First-principles data

Q: What does PBE0@PBE give for trigonal ordered AgCl0.25I0.75 [P3m1, trigonal]?
A: The calculated direct band gap is 2.829 eV.

Q: What does GFN1-xTB (tight binding) give for trigonal PbSi3C2Ge2 [P3m1, trigonal] (pressurized to 6 GPa)?
A: The atomic volume is 16.3 Å^3/atom.

Q: What does PBEsol give for tetragonal Ga2S2Te [I41md, tetragonal] (+0.8% (001) biaxial strain) (remark: doubtful)?
A: The hole effective mass m_h* harmonically averaged over directions is 0.501 m_0.

Task: estimate the r2SCAN result for orthorhombic ordered WGe0.5Si1.5 [Cmmm, orthorhombic] (pressurized to 7.5 GPa).
Answer: atomic volume 13.4 Å^3/atom

Task: estimate the PBE result for TlNbGe2 [P63mc].
Answer: calculated VBM–CBM gap 0.00 eV

Task: estimate the PBE result for TaCu [P4/nmm].
Answer: atomic volume 15.4 Å^3/atom

Task: estimate the PBE result for monoclinic MoCrSi2 [P21, monoclinic] (-2.4% (001) biaxial strain).
Answer: D(E) averaged from about 0.2 eV below to about 0.2 eV above E_F 0.726 states/eV per atom and near-E_F spin polarization 17.65 %

Task: estimate the MACE-MPA-0+D3(BJ) (machine-learned potential) result for rhombohedral Ge2ZrSnO6 [R3m, rhombohedral].
Answer: elastic stiffness c44 29.11 GPa, ν_H 0.336, speed of sound (longitudinal, polycrystalline) 5.543 km s⁻¹, polycrystalline transverse sound velocity 2.753 km s⁻¹ and Debye temperature derived from elastic moduli 378.9 K

Task: estimate the PET-MAD-S 1.6 (machine-learned potential) result for rock-salt VC.
Answer: atomic volume 8.9 Å^3/atom
When VC (Fm-3m) is measured, the volume is 9.14 Å³/atom (diffraction).

Q: What does PBE give for trigonal Ni2CuInBi [P3m1, trigonal]?
A: The D(E) averaged from about 0.2 eV below to about 0.2 eV above E_F is 0.368 states/eV per atom.

Q: What does LAK give for tetragonal Rb2CsScF6 [I4/m, tetragonal] (+1.2% (110) biaxial strain) (remark: doubtful)?
A: The hole effective mass m_h* harmonically averaged over directions is 3.473 m_0.

Task: estimate the PET-OMat-S (machine-learned potential) result for tetragonal CoNiCu [I4mm, tetragonal] (ε_[110] = +1%, uniaxial).
Answer: strain-induced change in total energy 0.441 meV/atom and uniaxial stress σ (positive in tension) 1.268 GPa